Crystal	Symmetry	System	Theory	Remark	Result	expt.
orthorhombic SnSi3	Fmm2	-	PBE	-	lowest optical phonon at the zone centre (negative if imaginary) 94.42 cm⁻¹	-
monoclinic MgZn3S4	Pm	-	PBEsol	-	volume 20.0 Å³/atom	-
monoclinic MgSn2ZnO4	Pm	-	MACE-MPA-0 (machine-learned potential)	without LO-TO splitting	top optical phonon 545 cm-1	-
rhombohedral TaNb2V2N5	R3m	P = 4 GPa	PBEsol	-	density of states within about 0.2 eV of the Fermi level 0.627 states/eV per atom	-
tetragonal LiZnSbS4	I-4	P = 0.5 GPa	PBE	-	elastic constant C33 39.50 GPa; elastic constant C44 21.57 GPa; Poisson's ratio (Hill average) 0.279; longitudinal speed of sound in a polycrystal 3.663 km/s; transverse speed of sound in a polycrystal 2.028 km/s; elastic Debye temperature 233.0 K	-
orthorhombic SnO	Pmn2_1	-	LDA	doubtful: it includes the strain energy of another functional's geometry	energy relative to the Cmce structure -30.71 meV/atom	-
Zn2Ge	Fm-3m	-	PET-OMat-S (machine-learned potential)	-	energy of formation 0.08 eV/atom	-
monoclinic SeS2	C2	C2 configuration, 33% heteroatomic pairs	r²SCAN+rVV10+SOC	doubtful: it includes the strain energy of another functional's geometry	energy relative to the C2 order with 67% unlike pairs -10.47 meV/atom	-
tetragonal In2SbAs	P-4m2	-	revPBE+D3(BJ)	-	volume 31.4 Å³/atom	-
trigonal Hg4S2SeTe	P3m1	(11-20) plane strained biaxially by -3%, remaining dimensions unchanged	PBE	-	mean distance to the nearest neighbour 2.600 Å; shortest distance from S to its first shell of neighbours 2.532 Å; longest distance from S to its first shell of neighbours 2.616 Å	-
cubic NaSn2	Fd-3m	-	PBEsol	-	density 4.952 g/cm³; mean distance to the nearest neighbour 3.041 Å; lattice constant a 11.18 Å; shortest distance from Sn to another atom 2.971 Å	-
trigonal YLuAl2O6	P-3m1	+2.4% uniaxial strain parallel to [0001]	SCAN	-	mean electron mass 0.39 m_e	-
monoclinic InGaO3	Cm	-	GW (G0W0 from PBE)	-	calculated smallest direct gap 2.951 eV	InGaO3 (β-Ga2O3 type, C2/m): band gap 3.3 eV (approximate)
AlBNP	P-6m2	+2% biaxial strain in the (0001) plane	PET-OMat-S+D3(BJ) (machine-learned potential)	-	energy relative to the unstrained cell 20.37 meV/atom; mean in-plane stress, positive in tension 10.84 GPa	-
hexagonal LiBr	P6_3mc	at the lattice parameters of LiCl	GW (G0W0 from PBE)	-	calculated smallest direct gap 7.988 eV	unstrained LiBr (NaCl structure, Fm-3m): band gap 7.6 eV
tetragonal HfSiO4	I4_1/amd	uniaxial [100] strain of +3.6%, laterally clamped	PBE	-	lowest optical phonon at the zone centre (negative if imaginary) 140.6 cm⁻¹	-
Ti2SiGeN4O2	P1	-	PBE0	-	calculated smallest direct gap 4.583 eV	-
Cd2Hg2Cl3I5	Pmm2	-	rSCAN	-	hole mass (harmonic mean over directions) 0.856 m_e	-
tetragonal Sr2ScS3F	I4mm	-	PBE	-	volume 24.6 Å³/atom	-
Sn2S2SeTe	P3m1	-	PBE+D3(BJ)	-	density 5.576 g/cm³; mean distance to the nearest neighbour 2.705 Å; lattice constant a 3.791 Å; mean distance from the Sn site to its 6 nearest neighbours 2.724 Å	-
2H-CrSe2	-	+1% (0001) biaxial strain	r²SCAN+rVV10	-	calculated band gap 0.43 eV	CrSe2 (1H (trigonal prismatic) monolayer, P63/mmc): band gap 0.75 eV (monolayer, film, nanostructure, scanning tunneling spectroscopy)
NiSi2	Fm-3m	-	PBE	-	density of states within about 0.2 eV of the Fermi level 0.304 states/eV per atom; mean Fermi velocity 6.914 10⁵ m/s	-
monoclinic WO3	P2_1/c	+1.6% (001) biaxial strain	PBE	-	mean electron mass 0.70 m_e	unstrained WO3 (P21/c): electron mass 0.9 m_e (298 K, approximate value)
rhombohedral Li4Rh2ZnPb	R3m	-	MACE-MPA-0 (machine-learned potential)	-	energy of formation -0.30 eV/atom	-
hexagonal TiV2AlC2	P6_3/mmc	-	PBE	-	energy of formation -0.62 eV/atom	-
trigonal Zr3CN2	P-3m1	-1.5% (11-20) biaxial strain	PET-OMat-S (machine-learned potential)	-	energy relative to the unstrained cell 8.269 meV/atom; mean in-plane stress, positive in tension -7.220 GPa	-
Ti3AlC2 MAX phase	-	+3% uniaxial strain parallel to [0001]	PBE	-	volume 13.0 Å³/atom	-
HfSe2	-	sheet	BLYP	-	calculated band gap 0.99 eV	-
orthorhombic W3MoSe8	Imm2	(010) plane strained biaxially by +2%, remaining dimensions unchanged	GFN1-xTB (tight binding)	-	calculated smallest direct gap 1.389 eV	-
orthorhombic Ti3TaAl8	Imm2	-1% (010) biaxial strain	vdW-DF-C09	-	density of states within about 0.4 eV of the Fermi level 0.460 states/eV per atom	-
triclinic Li4H4SeSO10	P1	-0.5% uniaxial strain parallel to [100]	PBEsol	-	lattice constant a 4.829 Å; lattice constant b 5.546 Å; lattice constant c 8.322 Å; density 2.357 g/cm³; mean distance to the nearest neighbour 1.470 Å; shortest distance from Li to its first shell of neighbours 1.916 Å	-
tetragonal HfTiO4	I-4m2	P = 5 GPa	PBE	-	calculated smallest direct gap 2.527 eV	-